Calculated properties

Compound & Symmetry & Theory & Remark & E_form [eV per atom] & measured \\
\hline
ordered Ru2Si0.25Ge0.75 & P-6m2 & GGA-PBEsol & doubtful: it includes the strain energy of another functional's geometry & 0.03 & - \\
MoNi & P4/mmm & PET-OMat-S (machine-learned potential) & - & 0.01 & - \\
Pd3MnB2C2 & P-6m2 & GGA-PBEsol & doubtful: it includes the strain energy of another functional's geometry & 0.41 & - \\
Co2Bi2K2O7 & C2/m & PBE+U & - & -1.53 & - \\
tetragonal TiSrO3 & I4/mcm & revPBE & - & -3.14 & TiSrO3 (perovskite, Pm-3m): formation enthalpy -397 kcal/mol (298 K) \\
cubic perovskite PbCsI3 & - & r²SCAN+D3(BJ) & - & -1.38 & PbCsI3 (Pnma): formation enthalpy -538.9 kJ/mol (solution calorimetry in DMSO) \\
TiSi3C4 & Cm & GGA-PBEsol & - & 0.32 & - \\
Mg2GeCo3O6 & P3m1 & GGA-PBE & - & -1.27 & - \\
Sn2CaLi & F-43m & GGA-PBEsol & - & -0.32 & - \\
RuTiSr2O6 & P4/mmm & GGA-PBE & doubtful: it includes the strain energy of another functional's geometry & -2.47 & - \\
AlAu & Cmmm & GGA-PBEsol & - & -0.31 & AlAu (phase not stated): formation enthalpy -18.5 kcal/mol (298 K) \\
PtTiSi & Pnma & SCAN & doubtful: it includes the strain energy of another functional's geometry & -1.20 & - \\
Ca2Mg4SbBi3 & P3m1 & PET-OMAD-S (machine-learned potential) & - & -0.62 & - \\
RuHfSr3O7 & I4mm & SevenNet-0 (machine-learned potential) & - & -2.62 & - \\
Pb3Ge & C2/m & GGA-PBE & - & 0.11 & - \\
PtSiCSn & P3m1 & r2SCAN meta-GGA & doubtful: it includes the strain energy of another functional's geometry & 0.10 & - \\